Computed values

Q: What does r2SCAN+U give for orthorhombic FeV2SbO8 (Cmmm)?
A: The largest atomic moment is 3.99 μB, the magnetisation is 0.00 T and the lead of parallel spins over the best other order is -34.3 meV per magnetic atom.

Q: What does DFT (PBE) give for PbTeO3 (P41)?
A: The density is 6.93 g/cm³, the energy above competing phases is -2 meV/atom and the cohesive energy is 4.04 eV/atom.
In the lab, PbTeO3 (tetragonal) shows a density of 7.59 g/cm³ (calculated from X-ray cell).

Task: estimate the r2SCAN+rVV10 result for ErIrSb (F-43m).
Answer: formation energy -0.95 eV/atom

Task: estimate the DFT (PBE) result for rhombohedral rubidium vanadium telluride RbVTe2 (R-3m).
Answer: magnetic moment 0.50 μB/atom

Q: What does DFT (r2SCAN) give for cubic antiperovskite Ba3BiN?
A: The magnetic moment is 0.00 μB/atom.

Task: estimate the DFT (r2SCAN) result for orthorhombic intermetallic Ce2Mg15Ni2 (Cmmm).
Answer: density 2.96 g/cm³, energy above competing phases 30 meV/atom, cohesive energy 2.32 eV/atom and states at Fermi level 0.62 per eV per atom

Q: What does DFT (r2SCAN) give for orthorhombic sodium manganese fluoride Na2MnF4 (Pbam)?
A: The density is 3.34 g/cm³, the energy above competing phases is 0 meV/atom and the cohesive energy is 4.21 eV/atom.

Task: estimate the DD-r2SCANH result for triclinic ScB2CO6 (P1).
Answer: calculated band gap 6.61 eV

Task: estimate the DFT (r2SCAN) result for tetragonal lithium manganese selenide LiMn3Se4 (I-42m).
Answer: largest atomic moment 4.11 μB, magnetisation 0.00 T, size of the spin polarisation at Fermi level 0.0 % and lead of parallel spins over the best other order -8 meV per magnetic atom

Task: estimate the r2SCAN+rVV10 result for cubic intermetallic AcPdBi (F-43m).
Answer: bulk modulus 72 GPa

Q: What does DFT (r2SCAN) give for monoclinic niobium manganese boride NbMn3B4 (Pm)?
A: The largest atomic moment is 2.67 μB, the magnetisation is 1.13 T, the size of the spin polarisation at Fermi level is 3 % and the lead of parallel spins over the best other order is 29.9 meV per magnetic atom.

Task: estimate the hybrid DFT (HSE06) result for rhombohedral thallium bismuth telluride TlBiTe2 (R-3m).
Answer: calculated band gap 0.68 eV

Q: What does r2SCAN+rVV10 give for ZnMnSe2 (I-42d)?
A: The density is 4.92 g/cm³, the energy above competing phases is 19 meV/atom and the cohesive energy is 3.50 eV/atom.
In the lab, Zn0.5Mn0.5Se (alloy, wurtzite, P63mc) shows a density of 4.7869 g/cm³ (X-ray density, X-ray diffraction).

Q: What does r2SCAN+U give for trigonal cesium iron molybdenum oxide CsFeMo2O8 (P-3)?
A: The volume is 18.4 Å³/atom.

Q: What does DFT (PBE) give for monoclinic titanium oxide Ti3O5 (C2/m)?
A: The volume is 11.0 Å³/atom.
When it is measured, the volume is 10.93 Å³/atom (diffraction).

Task: estimate the DFT (r2SCAN) result for Li7Rh (P63/mmc).
Answer: calculated band gap 0.00 eV

Q: What does DD-r2SCANH with spin-orbit coupling give for LiAuC2 (P-6m2)?
A: The calculated band gap is 2.37 eV.

Task: estimate the DFT (r2SCAN) result for cubic rhodium beryllium germanide Rh2BeGe (Fm-3m).
Answer: formation energy -0.59 eV/atom

Task: estimate the r2SCAN+U result for orthorhombic zinc cobalt vanadium oxide ZnCoVO4 (Imma).
Answer: formation energy -1.93 eV/atom

Task: estimate the DFT (PBE) result for RhNbO4 (I41md).
Answer: density 6.29 g/cm³, energy above competing phases 23 meV/atom and cohesive energy 6.04 eV/atom

Task: estimate the hybrid DFT (HSE06) result for monoclinic Cu2(CO3)Br2 (C2).
Answer: volume 17.8 Å³/atom

Task: estimate the HSEsol result for tetragonal LiAlGeSe4 (I-4).
Answer: magnetic moment 0.00 μB/atom

Task: estimate the DFT (r2SCAN) result for orthorhombic PN2H (P2_12_12_1).
Answer: electronic permittivity 3.53, lowest optical vibration at Γ 98 cm⁻¹ and highest vibration at Γ, with the longitudinal shift 3442 cm⁻¹

Q: What does r2SCAN+U give for zircon-type TiSiO4?
A: The density is 3.99 g/cm³ and the energy above competing phases is 118 meV/atom.

Task: estimate the r2SCAN+rVV10 result for monoclinic lead gold oxide PbAu2O2 (C2/c).
Answer: volume 17.5 Å³/atom

Task: estimate the hybrid DFT (HSE06) result for hexagonal potassium zinc phosphide KZnP (P6_3/mmc).
Answer: calculated least direct gap 1.62 eV, density 3.04 g/cm³ and energy above competing phases -92 meV/atom

Q: What does DFT (PBE) give for tetragonal manganese selenide MnSe (P4_2cm)?
A: The density is 5.25 g/cm³, the energy above competing phases is 87 meV/atom and the cohesive energy is 3.62 eV/atom.
In experiments on MnSe (α, Fm-3m), the cohesive energy is 697.5 kJ/mol, or 3.615 eV per atom (298 K, mass spectrometry). In experiments on MnSe (α, NaCl type, Fm-3m), the density is 5.456 g/cm³ (X-ray lattice constant).

Task: estimate the HSEsol result for hexagonal strontium silver arsenide SrAgAs (P6_3/mmc).
Answer: calculated least direct gap 0.40 eV, density 6.21 g/cm³ and energy above competing phases -89 meV/atom

Task: estimate the DFT (r2SCAN) result for orthorhombic potassium copper niobium sulfide K2CuNbS4 (Fddd).
Answer: calculated least direct gap 2.10 eV

Task: estimate the DFT (r2SCAN) result for NaLiMnS2 (P3m1).
Answer: density 2.62 g/cm³, energy above competing phases -17 meV/atom and cohesive energy 3.69 eV/atom

Task: estimate the r2SCAN+rVV10 result for Na2AgSbBr6 (C2/m).
Answer: formation energy -1.06 eV/atom

Q: What does DFT (r2SCAN) give for Ru2VSb (Fm-3m) (along: 1 1 1)?
A: The ideal tensile strength is 24.3 GPa and the tensile strain at the peak stress is 16 %.